We ran HSE06 on a (10-10) slab of wurtzite boron nitride (d_slab = 13.2 Å) and found that its theoretical smallest direct gap is 6.141 eV. As measured, BN (hexagonal (layered), P63/mmc) has a smallest direct gap of 6.42 eV (film, 300 K, photocurrent excitation spectroscopy).